compound  symmetry  theory  volume [Å³/atom]  expt.
ReRb2I4Br2  C2/m  r²SCAN+rVV10  36.8  -
Sn2RuY6  P-62m  r²SCAN  27.7  -
Fe2CeBa2O6  R-3m  r²SCAN+U  17.1  -
NH4CdPO4·H2O  Pnma  r²SCAN+rVV10  9.0  -
HfZn3Ga3  R-3m  r²SCAN  17.7  -
FeFr4SbCl12  P4/mmm  r²SCAN+U+rVV10  31.0  -
KCaN3H6  P21/c  r²SCAN  11.0  volume 11.40 Å³/atom (diffraction)
Al2Sc6O  Fm-3m  r²SCAN  19.1  -
SnSbSe4  C2/m  r²SCAN+rVV10  26.4  -
MnLaFrTe3  Cmcm  r²SCAN+rVV10  39.7  -
CrP2S6  R3  r²SCAN+rVV10  20.7  -
AlIn2  C2/c  r²SCAN  23.4  -
Pr4CoBr5  C2/m  r²SCAN+rVV10  31.6  -
C5H10ErNO8  P21  r²SCAN+rVV10  8.8  volume 9.14 Å³/atom (290 K, diffraction)
WZrLi2N4  Pmn21  r²SCAN  12.1  -
Pd2SrP2  P4/mmm  r²SCAN  17.9  Pd2SrP2 (I4/mmm): volume 17.48 Å³/atom (diffraction)
PuYRbCl6  P-31c  r²SCAN+U  35.1  -
VYS3  Pnma  r²SCAN  19.3  -
KCs2F3  Immm  r²SCAN  24.4  -
La4SbP2  Cmcm  r²SCAN+rVV10  31.1  -
InMgSr  P4/nmm  r²SCAN  31.2  -
InZnPdHf  F-43m  r²SCAN  17.5  -
YLa3Se6  R-3  r²SCAN+rVV10  32.4  -
SnNi21B20  Pm-3m  r²SCAN  8.6  volume 8.83 Å³/atom (295 K, diffraction)
Al2PdTi  P4/mmm  r²SCAN  15.2  -
SnNb6Sb  Amm2  r²SCAN  18.7  -
LaPS  Pnma  r²SCAN  22.9  -
RhZr3Hf2  Cmmm  r²SCAN  21.0  -
Ga12CrLa4  Im-3m  r²SCAN  21.1  -
BiAc3Cs4S8  R-3m  r²SCAN+rVV10  33.5  -
PdPbCs2F6  Fm-3m  r²SCAN  19.4  -
LaCaGe3  Cmcm  r²SCAN  24.4  -